First-principles data

formula, symmetry, system, measured, theory, remark, atomic volume [A^3/atom]
Cu₄SnIn, F4̄3m, at 8 GPa, -, r2SCAN, -, 14.2
PbSnS₂, R3m, -, -, MACE-MPA-0 (machine-learned potential), -, 35.5
HfTi₂NbN₄, P2/m, -, -, PET-OMat-S (machine-learned potential), -, 10.5
Hf₂ZrNbO₈, Pmm2, -, -, PBEsol, -, 10.7
K2AgTlF6, Fm-3m, -, -, PBEsol, -, 18.0
WPBr, P6̄m2, -, -, PBE+D3(BJ), -, 17.8
CaMgAgN, F4̄3m, -, -, PBE, -, 17.7
Ta₂CrB₂, P4/mbm, -, -, PET-OMat-S (machine-learned potential), -, 11.4
PtNi₃Si₄, Pm, -, -, GFN1-xTB (tight binding), doubtful: it relaxed to a cell whose proportions differ from the given one's by over 8%, 14.5
HfVS4, I-4m2, at 5 GPa, -, PBEsol, -, 17.6
InAl3, P63/mmc, -, -, PBE, -, 19.5
corundum-type indium sulfide, -, -1% biaxial strain in the (10-10) plane, unstrained In2S3 (R-3c): volume 21.83 Å³/atom (diffraction), rev-vdW-DF2, -, 22.6
K₂As₂SnS₆, P3̄, -0.75% uniaxial strain along [11-20], "unstrained K2As2SnS6 (P-3): volume 25.59 Å³/atom (293 K, diffraction)", PBEsol, -, 25.1
SnSbCl, P3m1, at 4 GPa, -, LDA, -, 26.0
CdZn₄SSe₄, R3m, +0.75% uniaxial strain along [0001], -, PET-OMAD-S (machine-learned potential), -, 22.9
water (H₂O), C222₁, -, volume 8.13 Å³/atom (diffraction), LDA, -, 7.9